* orthorhombic Ag$_2$CdGeTe$_4$ (space group Fmm2): PET-MAD-S 1.6+D3(BJ) (machine-learned potential) volume 31.7 Å³/atom
* PbZrO3 (space group R-3): HSE (remark: doubtful: it relaxed to a cell whose proportions differ from the given one's by over 8%) volume 19.0 Å³/atom; vs measured: PbZrO3 (Pbam): volume 14.27 Å³/atom (100 K, diffraction)
* tetragonal SrMgZn (space group P4/nmm): r²SCAN+rVV10+SOC volume 27.7 Å³/atom
* orthorhombic Sc$_2$Mn$_3$Cd$_4$ (space group Fmmm): r²SCAN+rVV10 volume 19.1 Å³/atom
* ZnCu2Ag12 (space group Immm): r²SCAN volume 16.3 Å³/atom
* Ti2Pt6Cu3Ag (space group Cm): r²SCAN+SOC volume 14.4 Å³/atom
* InAu2SbBi2 (space group Cm): HSEsol volume 26.1 Å³/atom
* Ga2SeTe2 (space group Cc): PET-MAD-S 1.6 (machine-learned potential) volume 30.1 Å³/atom
* trigonal Sr$_6$Pt$_2$Pd (space group P$\bar{3}$1m): GGA-PBEsol volume 36.2 Å³/atom
* triclinic Ag$_6$Cd$_2$HgSn$_3$S$_6$Se$_6$ (space group P1): PET-OMAD-S (machine-learned potential) volume 25.5 Å³/atom
* monoclinic BaHfAs$_2$ (space group C2/m): GGA-PBEsol volume 25.5 Å³/atom
* orthorhombic K$_3$F$_2$Br (space group Immm): HSE volume 25.9 Å³/atom
* tetragonal Zr$_2$FePd (space group P4/mmm): GGA-PBEsol volume 16.8 Å³/atom
* orthorhombic SnGeCSi$_5$ (space group P222): r²SCAN volume 19.0 Å³/atom
* orthorhombic barium germanate (space group P2$_1$2$_1$2$_1$): SevenNet-l3i5 (machine-learned potential) volume 17.8 Å³/atom
* orthorhombic ScHfNi (space group Pnma): r²SCAN+rVV10 volume 18.3 Å³/atom